Computed values

Calculations on Nb8CN7 [C2/m] (+0.5% [100] uniaxial strain) with r2SCAN yield an electronic DOS in a window of about ±0.4 eV centered on the Fermi energy of 0.267 states/eV per atom, an E_strained − E_unstrained of 0.393 meV atom⁻¹ and a uniaxial stress σ (positive in tension) of 2.413 GPa.
With PBEsol, we obtain for InGaPAs [P3m1] (+0.75% [0001] uniaxial strain) a cell parameter a of 4.062 angstrom, a c of 6.755 angstrom, a density of 4.997 g cm⁻³, an average nearest-neighbor distance of 2.436 angstrom, a shortest P–neighbor distance in the first coordination shell of 2.370 angstrom and a largest P–ligand distance in the first coordination shell of 2.520 angstrom.
With rSCAN, we obtain for BST 50/50 (BaSrTi2O6) [Pm] a calculated lowest direct bandgap of 2.768 eV. In experiments on BaSrTi2O6 (alloy, Pm-3m), the smallest direct gap is 3.96 eV (film, optical transmittance).
With MACE-MPA-0 (machine-learned potential), we obtain for Ge5Si9 [R3m] (ε_biax = -1.5% in the (10-10) plane) an E_strained − E_unstrained of 4.980 meV atom⁻¹ and a direction-averaged in-plane stress σip (positive for tension) of -2.529 GPa.
Calculations on SnSiO4 [Cmmm] (+5.4% shear strain between [100] and [001]) with rigid-ion Morse (force field) yield a lowest q = 0 optical phonon frequency ν_opt (minus sign if imaginary) of -222.3 cm-1.
Calculations on HfGeTiSiO8 [I-4m2] (at p = 10 GPa) with PBEsol yield a relative volume change of -4.652 %.
Calculations on ordered Hf0.25Ti0.75O2 [P2/m] (-1.5% biaxial (001) strain at constant perpendicular cell length) with GFN1-xTB (tight binding) yield a calculated lowest direct bandgap of 1.480 eV.
Calculations on AgIn [P4/mmm] (+3.6% biaxial (001) strain at constant perpendicular cell length) with LDA (remark: without LO-TO splitting) yield a highest optical phonon frequency at Γ of 108 cm-1.
With PBEsol+D3(BJ), we obtain for Ba2ZnBi2 [Ibam] (ε_biax = -3% in the (010) plane) (remark: doubtful: the gap is so narrow that the bands may be crossed or inverted) a calculated Eg of 0.1 eV.
With GFN1-xTB (tight binding), we obtain for W3MoS7Se [P3m1] (-0.5% [1-100] uniaxial strain) a calculated lowest direct bandgap of 1.335 eV.
With SevenNet-l3i5+D3(BJ) (machine-learned potential), we obtain for wurtzite copper monochloride [P6_3mc] (-1% [11-20] uniaxial strain) a volume of 19 Å³ per atom. In the lab, unstrained CuCl (P63mc) shows a volume of 21.25 Å³/atom (diffraction).
Calculations on S [Pm-3m] (+1.5% uniaxial strain along [111], other dimensions held) with TPSS yield an electronic DOS in a window of about ±0.2 eV centered on the Fermi energy of 0.482 states/eV per atom and a Fermi velocity averaged over the Fermi surface of 14.67 10⁵ m/s.
Calculations on ordered Ge0.4Si0.6 [C2/m] (ε_biax = +1% in the (001) plane) with r2SCAN yield a hole effective mass mh* harmonically averaged over directions of 0.186 m₀, an E_strained − E_unstrained of 2.250 meV atom⁻¹ and a direction-averaged in-plane stress σip (positive for tension) of 1.784 GPa.
Calculations on HgZnO2 [Cmmm] (+1.2% uniaxial strain along [100]) with LDA yield a volume of 15 Å³ per atom.
With r2SCAN, we obtain for CaH2GeO4 [I-42d] (at p = 6 GPa) (remark: doubtful: two programs disagree under PBEsol) a shortest Ge–neighbor distance in the first coordination shell of 1.750 angstrom and a largest Ge–ligand distance in the first coordination shell of 1.750 angstrom.
With r2SCAN, we obtain for TaNbAl6 [C2/m] (+2.4% uniaxial strain along [001]) a largest Ta–ligand distance in the first coordination shell of 2.929 angstrom and a mean lateral strain ε_lat of -0.373 %.
Calculations on Ti3Pd3GeSi2 [P-62m] with PBE yield a volume of 15 Å³ per atom.
Calculations on MnP-type zirconium monotelluride (+1% [100] uniaxial strain) with PBE yield a cell parameter a of 7.484 angstrom, a b-axis lattice constant of 3.770 angstrom, a c of 6.974 angstrom, a density of 7.387 g cm⁻³, an average nearest-neighbor distance of 2.886 angstrom and a shortest Zr–neighbor distance in the first coordination shell of 2.886 angstrom. Experiment gives ZrTe (Pnma) a = 7.391, b = 3.772, c = 6.943 Å (293 K, diffraction, on the paper's own axes).
Calculations on a sheet of TiSnSe4 (on the lattice of HfSnSe4) with PBEsol yield a work function φ of 5.9 eV.
With PBEsol, we obtain for Ag2CuAl [P3m1] (+0.8% [11-20] uniaxial strain) (remark: doubtful) a Fermi velocity averaged over the Fermi surface of 9.222 10⁵ m/s.
Calculations on scandium orthoaluminate (ScAlO3) [C2/m] (ε_biax = +4.5% in the (001) plane) with PBEsol yield a cell parameter a of 13.16 angstrom, a b-axis lattice constant of 3.256 angstrom, a c of 5.721 angstrom, a density of 3.331 g cm⁻³, an average nearest-neighbor distance of 1.848 angstrom and a shortest Sc–neighbor distance in the first coordination shell of 2.051 angstrom. As measured, unstrained ScAlO3 (perovskite, Pnma) has a density of 4.28 g/cm³.
With r2SCAN, we obtain for ZrTi6PtSi8 [Pm] (+2.25% [001] uniaxial strain, lateral dimensions fixed) an electronic DOS in a window of about ±0.4 eV centered on the Fermi energy of 0.477 states/eV per atom, an E_strained − E_unstrained of 3.022 meV atom⁻¹ and a uniaxial stress σ (positive in tension) of 3.015 GPa.
With Tersoff (force field), we obtain for SiGe7 [Amm2] (+1% uniaxial strain along [010]) (remark: without LO-TO splitting) a highest optical phonon frequency at Γ of 416 cm-1.
Calculations on ordered Ge0.5Si0.5C [P-6m2] (+1% [0001] uniaxial strain, lateral dimensions fixed) with vdW-DF-cx yield a hole effective mass mh* harmonically averaged over directions of 0.473 m₀.